With DFT-PBEsol, we obtain for PtAl2 in P-3m1 an electrical resistivity at 300 K of 8.2 μΩ·cm. With DFT (r2SCAN), we obtain for B2 MgY (+2.4% uniaxial strain along [110]) an electrical resistivity at 300 K of 32.2 μΩ·cm. With DFT-PBEsol, we obtain for TaSiC2 in P3m1 an electrical resistivity at 300 K of 67.0 μΩ·cm. Calculations on LiPd in P-6m2 with DFT (r2SCAN) (remark: doubtful) yield an electrical resistivity at 300 K of 3.1 μΩ·cm. With DFT (r2SCAN), we obtain for δ-AuSn an electrical resistivity at 300 K of 12.0 μΩ·cm. In the lab, it shows a resistivity of 8 μΩ cm (298 K). Calculations on Ta2TiCN2 in P-6m2 with DFT-PBEsol yield an electrical resistivity at 300 K of 32.5 μΩ·cm. Calculations on HfTiN2 in P4/mmm (1 + 1 superlattice) with DFT-PBEsol (remark: doubtful) yield an electrical resistivity at 300 K of 19.0 μΩ·cm. With DFT (r2SCAN), we obtain for ScSe in Fm-3m (on the lattice of ScS) (remark: doubtful) an electrical resistivity at 300 K of 22.8 μΩ·cm. Calculations on TaP in P-6m2 (on the lattice of MoP) with DFT (r2SCAN) yield an electrical resistivity at 300 K of 14.4 μΩ·cm. When unstrained TaP (I41md) is measured, the resistivity is 77.98 μΩ cm (single crystal, in the basal plane, 300 K, dc transport in a PPMS). With DFT-PBEsol, we obtain for WC-type MoP (-0.5% uniaxial strain along [11-20]) an electrical resistivity at 300 K of 10.1 μΩ·cm. Calculations on AuIn2 in Fm-3m with DFT (r2SCAN) yield an electrical resistivity at 300 K of 7.9 μΩ·cm. Experimentally, it has a resistivity of 6.3 μΩ cm (273 K). Calculations on fcc Cu with DFT-PBEsol yield an electrical resistivity at 300 K of 1.7 μΩ·cm. Measurements on Cu (Fm-3m) find a resistivity of 1.7 μΩ cm (fcc, bulk).